DFT results

Crystal	Symmetry	Case	Method	Theoretical band gap Eg [eV]	observed
rutile germanium(IV) oxide	P42/mnm	-	HSE06@PBE	3.41	band gap 4.68 eV (rutile)
defect chalcopyrite zinc aluminum selenide	-	same cell size and shape as CdAl2Se4	HSE06@PBE	2.86	unstrained ZnAl2Se4 (I-4): band gap 3.52 eV (13 K, optical energy gap)
Al4Sb3As	R3m	-	DFT (PBE)	0.38	-
BeTe	F-43m	-	AM05	1.92	band gap 2.8 eV (indirect)
zinc-blende gallium monoarsenide	F-43m	-	GW (G0W0@PBEsol)	1.31	band gap 1.43 eV (bulk)
rhombohedral germanium(II) telluride	-	+1.6% equibiaxial strain in (0001)	DFT (PBEsol)	0.48	unstrained GeTe (R3m): optical gap 0.5 eV
zinc-blende CdSe	F-43m	-	GLLB-SC	1.44	band gap 1.7 eV (sphalerite, 300 K, direct)
GaBAs2	P-4m2	-1.2% biaxial strain in the (001) plane	LDA (VWN)	0.23	-
greenockite (cadmium monosulfide)	-	-	HSE06@PBE	2.12	band gap 2.4 eV (bulk)
rutile MgF2	P42/mnm	-	GW (G0W0@PBE)	11.32	band gap 12.0 eV
Cu3AgI4	P-43m	-	DFT (PBE)	1.02	-
KNaF2	P4/mmm	-	optB88-vdW	5.58	-